tetragonal Sc2Mg3Ag3 (P4/mmm); r2SCAN; bulk modulus: 65 GPa
cubic PtAu7 (Fm-3m); r2SCAN; bulk modulus: 168 GPa
Ag2SnSe2S (Cmc21); r2SCAN+rVV10; crystallographic density D_x: 5.58 g/cm3; E_hull (compound itself excluded from the hull): 39 meV/atom; crystal binding energy relative to isolated atoms: 3.31 eV atom⁻¹
tetragonal Hg4BeSe5 (I-4), element: Be, hole: whole; r2SCAN, with a whole hole; energy of the first inflection in the beryllium K-edge XANES in the full core-hole (FCH) approximation: 114.1 eV; full-core-hole first-peak position in Be 1s XAS: 116.9 eV; absorption cross-section at the first Be K-edge peak with a full core hole: 8.670 Mb; energy of the strongest Be K-edge peak (full core hole): 116.9 eV
antifluorite Mg2Si, temperature: 900, bands: hse06; Boltzmann transport with scattering in proportion to the density of states (r2SCAN's bands fitted to HSE06's, with spin-orbit coupling); Seebeck coefficient α (no doping, 900 K, 1/τ ∝ DOS): -221 μV/K
orthorhombic Ti3GaC (Cmcm); phonons alone in r2SCAN, at 300 K; electron λ_mfp (300 K, r2SCAN, any SOC correction applied): 4.3 nm; phonon-limited electrical resistivity at room temperature (r2SCAN, including any spin-orbit correction): 29.87 μΩ·cm
ilmenite MgTiO3; Boltzmann equation in r2SCAN; relative coherence contribution to the lattice thermal conductivity at room temperature (BTE, r2SCAN): 5.00 %; ratio of largest to smallest principal lattice thermal conductivity at room temperature from the phonon Boltzmann equation at the r²SCAN level: 1.08; κ_lat along the lowest-conductivity axis (T = 300 K, BTE, r²SCAN): 11.35 W/mK; ⟨Γ/ω⟩ (phonon BTE, r2SCAN, 300 K): 1.80 %; directionally averaged lattice contribution to the thermal conductivity at room temperature (DFT, r2SCAN): 12.0 W/mK [measured: thermal conductivity = 6.7 W/(m K) (ceramic, 298 K, 1.7% porosity)]
ScRuSi (P-62m); linear response in r2SCAN; λ: 0.34
chalcopyrite ZnSiAs2 (I-42d); an optimally tuned hybrid with spin-orbit coupling; calculated bandgap: 1.8 eV [measured: band gap = 1.7 eV]
orthorhombic BiIn2S4(001) surface (Imma); r2SCAN+rVV10; surface energy per unit area: 0.3 J/m2
CsAsCl4 (Pbcm); r2SCAN; crystallographic density D_x: 2.85 g/cm3; E_hull (compound itself excluded from the hull): 36 meV/atom; crystal binding energy relative to isolated atoms: 2.78 eV atom⁻¹
tetragonal Cu2HgSnTe4 (I-42m); a learned potential, on slabs that it relaxed and DFT didn't; weighted surface energy ⟨γ⟩ from the Wulff construction (slabs optimised with an ML potential, not with DFT): 0.46 J/m2; surface area share of the dominant form in the equilibrium morphology (slabs relaxed by ML potential, not DFT): 24 %; equilibrium morphology flatness from MLFF-optimised slabs without DFT re-optimisation: 1.21; Wulff shape elongation (MLIP-relaxed slabs, no DFT relaxation): 1; Wulff particle sphericity Ψ (surface slabs relaxed by a machine-learning force field, not DFT): 0.96